DFT results

aluminium arsenide was studied in DFT (PBE), where its Vickers hardness H<sub>V</sub> from an empirical formula equals 6.010 GPa, its polycrystalline longitudinal elastic wave velocity v<sub>l</sub> equals 5.788 km/s, its transverse wave speed c<sub>T</sub> in a polycrystalline solid equals 3.328 km/s and its elastic-constant Debye temperature T<sub>D</sub> equals 383.9 K. When it is measured, the Knoop hardness is 5 GPa, the longitudinal speed of sound is 5.7 km/s (approximate, derived from GaAs/AlAs superlattice line frequencies with elastic model, along growth axis, Raman folded acoustic phonons) and the Debye temperature is 417 K (cubic, 300 K).